First-principles data

4H-SiC, at 6 GPa
functional: GGA-PBE
computed band gap: 2.23 eV
experiment: SiC (4H, P63mc) at ambient pressure: band gap = 3.23 eV (indirect)

Ru2Ge3 [I4/mmm, tetragonal]
functional: MACE-MPA-0 (machine-learned potential)
E_f: -0.08 eV atom⁻¹

VNbO4 [Pmma], spins alternating (010) planes
functional: PBE+U
computed band gap: 0.29 eV

CuCrO2 [C2/m], +2.4% uniaxial strain along [001], other dimensions held
functional: GGA-PBEsol
largest on-site spin moment: 2.663 μ_B
strain energy: 8.068 meV/atom
σ_uniaxial (tensile > 0): 10.45 GPa
experiment: CuCrO2 (R-3m): ordered moment = 2.8 μB (for Cr, give or take 0.2, the largest moment of an elliptical helix, at 5 K, by neutron diffraction, on a single crystal)

rutile-type CaCl2, at 1.5 GPa
functional: GGA-PBEsol
m_h* (harmonic average over directions): 1.999 m_0

Sb2Ga3P5 [R3m, rhombohedral]
functional: MACE-MPA-0 (machine-learned potential)
average volume per atom: 25.3 Å3/atom

AuCuNiSn [Pmm2]
functional: GGA-PBE
average volume per atom: 16.0 Å3/atom

GeBi2Sb2Te7 [P3m1]
functional: LDA
remark: doubtful: the gap is so narrow that the bands may be inverted
conduction-band effective mass: 0.11 m_0

HfTiO4 [P2_1/c, monoclinic], +6.75% [001]/[010] shear strain
functional: WC
m_h* (harmonic average over directions): 2.675 m_0
strain energy: 30.12 meV/atom
shear stress: 12.56 GPa

TiCrAlC [P63mc]
functional: PET-OMat-S (machine-learned potential)
elastic modulus C44: 121.6 GPa
Poisson's ratio from the Hill-averaged bulk and shear moduli: 0.193
polycrystalline P-wave velocity: 7.855 km s⁻¹
S-wave velocity of the polycrystalline material: 4.845 km s⁻¹
Debye temperature Θ_D from the average sound velocity: 686.4 K

KYSn2O6 [Amm2, orthorhombic]
functional: r²SCAN
m_h* (harmonic average over directions): 1.627 m_0

WNbS2Te2 [P3m1, trigonal], same cell size and shape as WVS2Te2
functional: PBE+D3(BJ)
computed band gap: 0.00 eV